Simulation summary

Formula & Space group & Theory & r2SCAN band gap without spin-orbit coupling [eV] & lab value \\
\hline
Bi3InTe6 & Cmc21 & r2SCAN meta-GGA & 0.56 & - \\
SnCa2Se4 & Pnma & r2SCAN meta-GGA & 2.11 & - \\
TiCuPSe5 & P-1 & r2SCAN meta-GGA & 0.39 & - \\
Rb2Cs2P2O7 & C2/m & r2SCAN meta-GGA & 5.32 & - \\
LiTeO2Br & P2_1/m & r2SCAN meta-GGA & 2.95 & - \\
RbTeSe & C2 & r2SCAN meta-GGA & 0.79 & - \\
ZrCu2S3 & C2/m & r2SCAN meta-GGA & 0.70 & - \\
C4H14Br4N2Pd & P2_1/c & r2SCAN meta-GGA & 1.29 & - \\
TlHgAuS2 & P2/c & r2SCAN meta-GGA & 0.73 & - \\
Ga2Te2ICl & Cm & r2SCAN meta-GGA & 1.10 & - \\
CdAt2 & R-3m & r2SCAN meta-GGA & 1.85 & - \\
Zn2ICl3 & Pmm2 & r2SCAN meta-GGA & 2.15 & - \\
La4N2S3 & C2/m & r2SCAN meta-GGA & 1.64 & - \\
NaLa(SO4)2 (sodium lanthanum sulfate) & P-1 & r2SCAN meta-GGA & 5.14 & - \\
NaTl2RhCl6 & Fm-3m & r2SCAN meta-GGA & 1.72 & - \\
CeAgLiBr6 & P-31c & r2SCAN meta-GGA & 0.89 & - \\
Ca2AsH & P4/nmm & r2SCAN meta-GGA & 1.18 & - \\
Cu3KS2 & C2/m & r2SCAN meta-GGA & 0.77 & band gap 1.46 eV (powder, UV-vis absorption) \\
ReCa3H7 & P6_3/mmc & r2SCAN meta-GGA & 1.63 & - \\
K2Ag2HfS4 & C222 & r2SCAN meta-GGA & 2.29 & - \\
InZnYSe3 & Cmcm & r2SCAN meta-GGA & 1.86 & - \\
C26H34Cl2N6O4 & P-1 & r2SCAN meta-GGA & 3.32 & - \\
GeO2 (germania) & C2/m & r2SCAN meta-GGA & 3.09 & GeO2 (rutile, P42/mnm): band gap 4.68 eV (10 K, optical absorption) \\
CdHg4F10 & I4/m & r2SCAN meta-GGA & 1.81 & - \\
SrCaMgSbAs & Cmc21 & r2SCAN meta-GGA & 1.31 & - \\
La3SbO7 & P-1 & r2SCAN meta-GGA & 3.81 & - \\
C16H15BrN2OS2 & P-1 & r2SCAN meta-GGA & 2.19 & - \\
Ba3P2 (barium phosphide) & I-42d & r2SCAN meta-GGA & 0.41 & - \\
AgInO5S & C2/c & r2SCAN meta-GGA & 2.17 & - \\
UBa2Rb2S6 & C2/m & r2SCAN meta-GGA & 1.24 & - \\
SnHgTl2Te4 & I-42m & r2SCAN meta-GGA & 0.24 & - \\
ScBaLiS3 & Cmcm & r2SCAN meta-GGA & 1.82 & - \\